When InBr (Cmcm) is measured, the band gap is 2.13 eV (an indirect exciton gap, at 2 K, by wavelength-modulated absorption, on a single crystal). indium(I) bromide (InBr) (I4_1/amd) was studied in r2SCAN+rVV10, where its calculated E_gap equals 1.11 eV. Cs2NbO3F (Cm) was studied in r2SCAN+rVV10, where its calculated E_gap equals 2.78 eV. In the lab, Li2O2 (P63/mmc) shows an optical gap of 3.0 eV (powder, 295 K, UV/Vis diffuse reflectance). Within r2SCAN+rVV10, Föppl-structure lithium peroxide is found to have a calculated E_gap of 2.81 eV. TiTcAl6 (P4/mmm) was studied in r2SCAN, where its calculated E_gap equals 0.00 eV. Within HSE06, CaTl2P2 (P6_3/mmc) is found to have a calculated E_gap of 0.00 eV. Experimentally, Ga1.5Al0.5O3 (alloy, monoclinic beta, C2/m) has a band gap of 5.15 eV (film, XPS energy loss onset). ordered Ga1.5Al0.5O3 (R3) was studied in r2SCAN, where its calculated E_gap equals 4.20 eV. Within HSE06, gold(III) oxide (Au2O3) (Fdd2) is found to have a calculated E_gap of 2.54 eV. Na2TiSi2O7·2H2O (C2) was studied in HSE06, where its calculated E_gap equals 5.52 eV. Within HSE06, Tl3(CO3)F (R3m) is found to have a calculated E_gap of 2.44 eV. Within HSE06, Th2O2SeS (P4mm) is found to have a calculated E_gap of 1.82 eV. Within HSE06, K4HgSb2 (R-3m) is found to have a calculated E_gap of 1.52 eV. Ta4ReC5 (R3m) was studied in r2SCAN, where its calculated E_gap equals 0.00 eV. TaPtIn (F-43m) was studied in HSE06, where its calculated E_gap equals 1.48 eV. Within HSE06, LuAuTe2 (P-42_1m) is found to have a calculated E_gap of 0.89 eV. Within HSE06, thorium nitride iodide (ThNI) (P4/nmm) is found to have a calculated E_gap of 3.72 eV. Within r2SCAN+rVV10, SmAuSb2 (P4/nmm) (remark: 4f levels left out) is found to have a calculated E_gap of 0.00 eV. ammonium bromide phase IV was studied in HSE06, where its calculated E_gap equals 5.44 eV. KLiSe3 (Cmc21) was studied in HSE06, where its calculated E_gap equals 0.64 eV. Within r2SCAN, La2Cu2I (P-6m2) is found to have a calculated E_gap of 0.00 eV. PbPtTe (P2_13) was studied in HSE06, where its calculated E_gap equals 0.00 eV. Within HSE06, SrAsBr (P2_1/m) is found to have a calculated E_gap of 0.66 eV. Within HSE06, Ba4Sb2O (I4mm) is found to have a calculated E_gap of 1.20 eV. Within HSE06, CBrCl3 (R3m) is found to have a calculated E_gap of 4.41 eV. Within HSE06, double perovskite barium magnesium tungstate (Fm-3m) is found to have a calculated E_gap of 4.34 eV.